Computed values

- tetragonal pentavanadium trisilicide: MS2 volume per atom 13 Å³/atom [experiment: volume = 13.21 Å³/atom (diffraction)]